Task: estimate the SevenNet-0 (machine-learned potential) result for Heusler TiFe2Ge.
Answer: Hill-averaged shear modulus GH 46.43 GPa, Hill Young's modulus EH 129.1 GPa, elastic stiffness coefficient c11 234.2 GPa, elastic stiffness coefficient c12 178.0 GPa, elastic stiffness coefficient c44 65.07 GPa and Poisson's ratio from the Hill-averaged bulk and shear moduli 0.391

Task: estimate the r2SCAN result for hexagonal TiPdGe in P-62m, #189 (+1.6% [0001] uniaxial strain).
Answer: mean transverse normal strain -0.578 %

Task: estimate the PBEsol result for tetragonal Ba5As2OTe in P4/mmm, #123.
Answer: directionally averaged hole effective mass (harmonic mean) 0.250 m_e, Hill-averaged shear modulus GH 20.87 GPa, Hill Young's modulus EH 52.80 GPa, elastic stiffness coefficient c11 79.23 GPa and elastic stiffness coefficient c12 19.98 GPa

Task: estimate the PBEsol+D3(BJ) result for tetragonal La2Sb2O4I3Br in I4mm, #107.
Answer: theoretical smallest direct gap 1.815 eV

Task: estimate the EAM (force field) result for orthorhombic NiAl3 in Pmmm, #47 (-1.6% biaxial strain parallel to (001)).
Answer: min. optical phonon freq. at Γ (imag. as negative) 169.6 cm^-1

Task: estimate the LDA result for cubic NbIrSi in F-43m, #216.
Answer: volume per atom 16.7 Å³ per atom
Measurements on NbIrSi (Pnma) find a volume of 14.76 Å³/atom (diffraction).

Q: What does PET-OMAD-S (machine-learned potential) give for triclinic NaC9H7O7 in P-1, #2 (-1.5% [001] uniaxial strain)?
A: The volume per atom is 10.1 Å³ per atom.
Measurements on unstrained NaC9H7O7 (P-1) find a volume of 10.08 Å³/atom (296 K, diffraction).

Task: estimate the PBEsol result for trigonal Ac2O3 in P-3m1, #164 (-2% biaxial strain parallel to (0001)).
Answer: directionally averaged hole effective mass (harmonic mean) 1.126 m_e, strain energy Es 10.28 meV atom⁻¹ and direction-averaged in-plane stress σip (positive for tension) -4.614 GPa

Q: What does MGGAC give for trigonal SrHg2P2 in P-3m1, #164?
A: The theoretical smallest direct gap is 0.424 eV.

Q: What does r2SCAN give for orthorhombic LiAlSe2 in Fdd2, #43?
A: The onset of the high-absorption region (α ≥ 10/μm) is 4.447 eV, the R at 589 nm is 15.68 %, the refractive index at 589 nm is 2.311, the k (589 nm) is 0.000, the refractive index at 193 nm is 2.454 and the k (193 nm) is 2.014.

Q: What does MACE-MPA-0 (machine-learned potential) give for rhombohedral Cr3W3Ge2 in R32, #155?
A: The volume per atom is 13.7 Å³ per atom.

Q: What does r²SCAN+D3(BJ) give for YInCl6 in C2/m?
A: The onset of the high-absorption region (α ≥ 10/μm) is 4.706 eV, the R at 589 nm is 9.012 %, the refractive index at 589 nm is 1.858, the k (589 nm) is 0.000, the refractive index at 193 nm is 2.298 and the k (193 nm) is 0.714.

Q: What does PET-OMat-S (machine-learned potential) give for In4PAsSb2 in C2?
A: The formation energy is -0.14 eV/atom.

Q: What does PBEsol+D3 give for CsLiGeF6 in P312?
A: The volume per atom is 16.1 Å³ per atom.

Q: What does LDA give for orthorhombic Pd4Cu3Ga in Cmmm, #65 (Cmmm ordered phase, 42% dissimilar pairs)?
A: The near-Fermi-level density of states (DOS, window half-width ≈ 0.4 eV) is 0.263 states/eV per atom.

Task: estimate the r2SCAN result for orthorhombic LuGeSi in Cmcm, #63 (with the lattice vectors of YGeSi).
Answer: Debye temperature from elastic constants 299.6 K

Task: estimate the HSE06+D3 result for orthorhombic SeOH2 in Pca21, #29 (at 4.5 GPa) (remark: doubtful).
Answer: directionally averaged hole effective mass (harmonic mean) 1.401 m_e

Q: What does HSE06 give for trigonal CdHfN2 in P3m1, #156?
A: The theoretical smallest direct gap is 2.202 eV, the Hill-averaged shear modulus GH is 68.97 GPa, the Hill Young's modulus EH is 183.7 GPa, the elastic stiffness coefficient c11 is 333.8 GPa, the elastic stiffness coefficient c12 is 117.1 GPa and the elastic stiffness coefficient c13 is 94.30 GPa.

Q: What does rev-vdW-DF2 give for trigonal Hf3STe5 in P3m1, #156?
A: The lattice parameter a is 3.866 Å, the cell parameter along the c axis is 19.83 Å, the calculated density is 7.800 g cm⁻³ and the average nearest-neighbor distance is 2.808 Å.

Task: estimate the r²SCAN+D3(BJ) result for trigonal Ta2Sn3Te10 in P-3m1, #164 (+1% biaxial strain parallel to (0001)).
Answer: lattice strain Δd/d0 of the (0001) planes -0.725 %

Q: What does r2SCAN give for trigonal Ba3SrCo2O9 in P-3m1, #164?
A: The magnetization M is 0.27 Bohr magnetons per atom.

Q: What does DD-r²SCANH give for NbSeSH in R3m (-1.5% uniaxial strain along [11-20])?
A: The theoretical smallest direct gap is 2.919 eV.

Task: estimate the TM result for Fe3Ir2PdNi6 in Pmm2 (on the lattice of Fe3Co2PdNi6).
Answer: near-Fermi-level density of states (DOS, window half-width ≈ 0.4 eV) 0.902 states/eV per atom, spin polarization P close to the Fermi level -27.76 % and maximum spin magnetic moment on a single atom 2.912 μB

Task: estimate the PBEsol result for hexagonal BaBi in P-6m2, #187 (remark: without LO-TO splitting).
Answer: highest-frequency Γ mode without LO–TO splitting 100 cm^-1

Q: What does PBEsol give for MnPtCu2 in P4/mmm?
A: The K0 is 181 GPa.

Q: What does vdW-DF2 give for Y4LuP5 in I4/m?
A: The near-Fermi-level density of states (DOS, window half-width ≈ 0.2 eV) is 0.095 states/eV per atom.

Task: estimate the PBEsol result for Pt4Cu3Al in I4/mmm.
Answer: volume per atom 13.5 Å³ per atom

Task: estimate the SCAN+rVV10 result for tetragonal Ni2CuGa in P4/mmm, #123.
Answer: theoretical band-gap energy 0.00 eV

Task: estimate the HISS result for orthorhombic LaFe in Cmcm, #63 (with the lattice vectors of LaPd).
Answer: theoretical band-gap energy 0.00 eV

Task: estimate the r²SCAN+D3(BJ) result for monoclinic C10H10O2S2 in C2/c, #15.
Answer: volume per atom 10.2 Å³ per atom
As measured, C10H10O2S2 (C2/c) has a volume of 10.54 Å³/atom (153 K, diffraction).

Task: estimate the mBEEF result for TiVMo2O6 in R3 (remark: doubtful: it includes the strain energy of another functional's geometry).
Answer: formation energy -2.20 eV/atom

Q: What does r2SCAN give for trigonal Sc2AuGa3 in P3m1, #156 (sheared by +3.6% between the [0001] and [11-20] axes)?
A: The average nearest-neighbor distance is 2.638 Å, the shortest center-to-vertex distance in the Ga coordination polyhedron is 2.552 Å and the longest Ga–neighbour distance in the first coordination sphere is 3.299 Å.